DFT results

* tetragonal NiAgTlF4 (space group I4mm, no. 107): r²SCAN maximum atom-resolved spin moment 1.768 μ_B
* CuZnSn2O6 (space group R3), at 16 GPa: HSE maximum atom-resolved spin moment 0.704 μ_B
* orthorhombic VNiNaO4 (space group Cmcm, no. 63): GGA-PBE maximum atom-resolved spin moment 1.555 μ_B
* NiAlF5 (space group C2/m), +1.6% biaxial strain in the (001) plane, other dimensions held: PBEsol+U maximum atom-resolved spin moment 1.815 μ_B, E_strained − E_unstrained 5.217 meV per atom, mean in-plane stress σ∥ (positive = tensile) 4.356 GPa
* cubic AlRuLa2O6 (space group Fm-3m, no. 225): HSE maximum atom-resolved spin moment 0.590 μ_B
* rutile nickel(II) fluoride: GGA-PBE maximum atom-resolved spin moment 1.677 μ_B [measured: ordered moment = 2 μB (tetragonal, for Ni, 23 K)]
* EuAgBi (space group P63/mmc), +3% biaxial strain in the (0001) plane: DFT-LDA maximum atom-resolved spin moment 6.729 μ_B
* hexagonal Al9Co2Eu (space group P6/mmm, no. 191), pressure: 15 GPa: SCAN maximum atom-resolved spin moment 6.647 μ_B
* orthorhombic FeKCl3 (space group Pnma, no. 62): DFT-LDA maximum atom-resolved spin moment 3.454 μ_B [measured: ordered moment = 4.1 μB (for Fe, 4.2 K, neutron powder diffraction)]
* tetragonal PtMnSr2O6 (space group P4/mmm, no. 123): HSEsol (remark: doubtful) maximum atom-resolved spin moment 3.253 μ_B
* cubic TiCaLiH6 (space group F-43m, no. 216), same cell size and shape as LiSrTiH6: DFT-LDA maximum atom-resolved spin moment 0.693 μ_B
* trigonal Zn7Co2MnO10 (space group P3m1, no. 156): r²SCAN maximum atom-resolved spin moment 4.420 μ_B
* Na8Mn5O10 (space group Cm): r²SCAN maximum atom-resolved spin moment 3.340 μ_B
* La2FeAlO6 (space group R-3), +1.6% biaxial strain in the (0001) plane: HSEsol (remark: doubtful: the cells may be in different spin or electronic states, so their differences needn't come from the stated change) maximum atom-resolved spin moment 2.749 μ_B
* MnPS3 (space group C2/m): HSE (remark: not the ground state) maximum atom-resolved spin moment 4.473 μ_B [measured: ordered moment = 4.43 μB (for Mn, by neutron diffraction)]
* Fe6Sn4C (space group P63/mmc): GGA-PBE maximum atom-resolved spin moment 1.510 μ_B
* CrBr3 (space group R-3), -1.5% uniaxial strain along [1-100], other dimensions held: WC maximum atom-resolved spin moment 3.081 μ_B [measured: unstrained CrBr3 (rhombohedral BiI3 type, R-3): ordered moment = 2.83 μB (for Cr, polarized neutron diffraction)]
* orthorhombic barium nickel fluoride (space group Cmc21, no. 36), -1.5% strain applied along the [100] axis: GGA-PBEsol maximum atom-resolved spin moment 1.684 μ_B, E_strained − E_unstrained 1.071 meV per atom, longitudinal stress in uniaxial tension (+) or compression (−) -1.533 GPa [measured: unstrained BaNiF4 (Cmc21): ordered moment = 1.96 μB (for Ni, 4.2 K, powder neutron diffraction)]
* tetragonal Ir5FeMg2B2 (space group P4/mbm, no. 127): GGA-PBE maximum atom-resolved spin moment 2.940 μ_B
* trigonal MnMgTe2 (space group P3m1, no. 156), same cell size and shape as MgZnTe2: LDA+U maximum atom-resolved spin moment 4.381 μ_B
* monoclinic gadolinia (space group C2/m, no. 12), -2.4% (001) biaxial strain: r²SCAN maximum atom-resolved spin moment 6.752 μ_B
* monoclinic Cr17Sc2C2 (space group C2/m, no. 12): GGA-PBE maximum atom-resolved spin moment 0.000 μ_B
* monoclinic Mn2CaSi4O12 (space group C2, no. 5): HSE03 (remark: doubtful: differences from other cells or methods may come from unequal k-meshes, smearings or other settings) maximum atom-resolved spin moment 3.330 μ_B
* tetragonal Mn2Ba5SbO10 (space group I4/mmm, no. 139): PBE+U maximum atom-resolved spin moment 3.790 μ_B